First-principles data

* Ba₂LaTaO₆ [C2/m]: r2SCAN meta-GGA shear modulus G 43 GPa, E-modulus 117 GPa
* Sm₃CBi [Cmcm]: r2SCAN meta-GGA theoretical density 8.59 g/cc, energy above the lowest-energy combination of other phases 26 meV atom⁻¹, DOS at the Fermi level 0.69 per eV per atom
* barium difluoride [P2₁/m]: HSE06 hybrid DFT volume 19.3 Å^3/atom [measured: BaF2 (Fm-3m): volume = 19.86 Å³/atom (diffraction)]
* AuTeI₃ [C2/m]: r2SCAN+rVV10 theoretical density 6.13 g/cc, energy above the lowest-energy combination of other phases 120 meV atom⁻¹, cohesion energy 2.13 eV atom⁻¹